Computed values

- antiperovskite Ti3TlC: PBEsol (remark: without LO-TO splitting) highest Γ-point phonon frequency 657 cm-1
- Cd2CuGeO4 (Cm): PBEsol N(E) within ~0.2 eV of E_F 0.316 states/eV per atom
- MoRu2Al (Fm-3m): PBE second-order elastic constant C44 108.5 GPa, Poisson's ratio (Voigt–Reuss–Hill average) 0.348, isotropic aggregate V_P 6.131 km/s, shear sound speed (polycrystalline) 2.962 km/s, Debye temperature derived from elastic moduli 408.5 K
- NaCl-type GaAs: PBE+D3 calculated electronic band gap 0.00 eV [measured: GaAs (phase not stated): band gap 1.43 eV (E0 gap)]
- Pt8In2Se (P4/mmm): PBE average volume per atom 17.3 Å³ per atom
- InAlN2 (P3m1), +3% uniaxial strain along [0001], other dimensions held: PBE (remark: without LO-TO splitting) highest Γ-point phonon frequency 647 cm-1
- chalcopyrite-type ZnSnP2, (100) plane strained biaxially by +0.8%: PBEsol average volume per atom 22.5 Å³ per atom
- GaGeN2 (P63/mmc): PBEsol average volume per atom 11.8 Å³ per atom
- Sr2Fe2OS2F2 (I4/mmm), ε = +2% along [100], all other strain components zero: PET-OMat-S (machine-learned potential) ΔE vs. the undeformed cell 2.912 meV per atom, uniaxial stress (tension positive) 2.613 GPa
- rock-salt ScN (Fm-3m): PBE compression modulus 195 GPa [measured: bulk modulus 221 GPa (powder, synchrotron XRD in a diamond anvil cell to 53.9 GPa)]
- ordered Sn0.6Ge0.3Si0.1 (R3m): GFN1-xTB (tight binding) average volume per atom 29.5 Å³ per atom
- NaBiTi2O6 (R3): PBEsol static relative permittivity 71.7 [measured: Bi0.5Na0.5TiO3 (alloy, perovskite, rhombohedral, R3c): static permittivity 705 (ceramic, 298 K, at 100 kHz, 95% dense, LCR meter)]
- Bi3SbTe6 (Pm), -1.2% uniaxial strain along [100]: rev-vdW-DF2 ΔE vs. the undeformed cell 0.717 meV per atom, uniaxial stress (tension positive) -0.549 GPa
- NiSi2 (I4/mmm): PBEsol E_form -0.03 eV atom⁻¹ [measured: NiSi2 (Fm-3m): formation enthalpy -86.5 kJ/mol (298 K)]
- ordered Mg0.5Hg0.5F2 (Cmmm), (100) plane strained biaxially by -1.6%: PBE average volume per atom 14.1 Å³ per atom
- GeSiN2O (Cm), uniaxial strain ∥ [100]: -1%: PBE average volume per atom 13.0 Å³ per atom